DFT results

Formula, Symmetry, System, Theory, Remark, Result, expt.
Pd2CeGe2, I4/mmm, under 8 GPa, r2SCAN, doubtful, electronic density of states near the Fermi level (within about 0.2 eV) 1.058 states/eV per atom, -
LaAgO3, R-3c, started as R3c, PBE, doubtful: it includes the strain energy of another functional's geometry, formation energy -1.70 eV per atom, -
hexagonal zinc telluride, P63mc, "ε_[0001] = -3%, uniaxial", PBEsol, without LO-TO splitting, highest phonon wavenumber at q = 0 (without LO–TO splitting) 194 cm-1, unstrained ZnTe (F-43m): highest zone-centre phonon 176.8 cm⁻¹ (inelastic neutron scattering at room temperature)
B2 RuZr, Pm-3m, "(001) biaxial strain, ε = +2.4%", PBE, -, electronic density of states near the Fermi level (within about 0.2 eV) 0.362 states/eV per atom; Fermi-surface average of vF 5.805 10⁵ m/s; E_strained − E_unstrained 23.60 meV/atom; average of the two in-plane principal stresses (tension taken as positive) 8.610 GPa, -
CrZr2HfN4, P4mm, -, PBE, not the ground state, net magnetization 0.35 μB/atom, -
Co2CS, Pmn21, -, PET-OMat-S (machine-learned potential), without LO-TO splitting, highest phonon wavenumber at q = 0 (without LO–TO splitting) 636 cm-1, -
argutite (germanium dioxide), -, "ε_biax = +2% in the (100) plane, all other strains zero", RPBE, -, calculated E_gap 0.77 eV, "unstrained GeO2 (rutile, P42/mnm): band gap 4.68 eV (10 K, optical absorption)"
anhydrite (CaSO4), Cmcm, "-4.5% biaxial strain in the (010) plane, other dimensions held", PBEsol, -, calculated lowest direct bandgap 6.994 eV, -
atokite (SnPd3), -, -, PBE, -, volume per atom 16.8 Å³ per atom, volume 15.61 Å³/atom (diffraction)
orthorhombic silver selenide, -, "(001) biaxial strain, ε = -1.5%", PET-MAD-S 1.6 (machine-learned potential), -, volume per atom 20.0 Å³ per atom, unstrained Ag2Se (P212121): volume 19.80 Å³/atom (diffraction)
HfSn2S6, P-3m1, -, PET-OMAD-S+D3(BJ) (machine-learned potential), -, volume per atom 20.8 Å³ per atom, -
RuPbO3, Pm-3m, under 2.5 GPa, HSE06, -, calculated E_gap 0.00 eV, -
RbLaS2, R-3m, +2.4% biaxial strain in the (10-10) plane, r2SCAN, without LO-TO splitting, highest phonon wavenumber at q = 0 (without LO–TO splitting) 238 cm-1, -
AlNiCu, Pmmm, -, LDA, -, electronic density of states near the Fermi level (within about 0.2 eV) 0.422 states/eV per atom; Fermi-surface average of vF 6.333 10⁵ m/s, -
SiGe, R-3m, on the lattice of SiSn, PBEsol, -, elastic tensor component C33 64.47 GPa; elastic tensor component C44 35.40 GPa; Poisson's ratio (Hill) -0.051; longitudinal acoustic velocity (polycrystalline average) 4.802 km/s; shear sound speed (polycrystalline) 3.478 km/s; Debye temperature (elastic) 374.3 K, -
CdSnS2, P-6m2, -, LDA, doubtful: the gap is so narrow that the bands may be inverted, electron band mass 0.19 m_e, -